double perovskite Sr2AlTaO6; r2SCAN+D3(BJ); mean clamped-ion dielectric constant: 4.019; long-wavelength index of refraction (isotropic average): 2.005; ne − no: 0.000
zinc blende AlP; GGA-PBEsol; mean clamped-ion dielectric constant: 8.321; long-wavelength index of refraction (isotropic average): 2.885; ne − no: 0.000 [experiment: electronic permittivity = 7.54, refractive index = 3 (zincblende, 298 K)]